As measured, LiMnPO4 (Pnma) has a volume of 10.81 Å³/atom (diffraction).
Task: estimate the SevenNet-l3i5 (machine-learned potential) result for LiMnPO4 (P-42c).
Answer: V/N 13 Å³ per atom